First-principles data

Calculations on Cs2V2O3F2 (C2/m) with PBE+U yield a volume of 22 Å³ per atom. Calculations on BiI (Pm-3m) with LDA yield a volume of 30 Å³ per atom. Measurements on BiI (C2/m) find a volume of 39.78 Å³/atom (diffraction). Calculations on HgZnSe2 (P3m1) (at 3 gigapascals) with r2SCAN yield a volume of 25 Å³ per atom. With rigid-ion Morse (force field), we obtain for ZrO2 (P42/nmc) (uniaxially strained by +0.5% along [001]) (remark: doubtful) a volume of 11 Å³ per atom. When unstrained ZrO2 (P42/nmc) is measured, the volume is 11.13 Å³/atom (diffraction). Calculations on Y2Sc2InGa2N7 (Imm2) with PBEsol yield a volume of 12 Å³ per atom. With SevenNet-l3i5 (machine-learned potential), we obtain for Al2Cu (I4/mmm) (at 12 gigapascals) (remark: doubtful: it relaxed to a cell whose proportions differ from the given one's by over 8%) a volume of 13 Å³ per atom. In the lab, Al2Cu (I4/mcm) at ambient pressure shows a volume of 14.96 Å³/atom (diffraction). Calculations on BP (P63/mmc) (uniaxially strained by -1% along [1-100]) with vdW-DF-cx yield a volume of 16 Å³ per atom. Measurements on unstrained BP (F-43m) find a volume of 11.77 Å³/atom (diffraction). With Stillinger-Weber (force field), we obtain for Cd4SSeTe2 (P3m1) a volume of 30 Å³ per atom.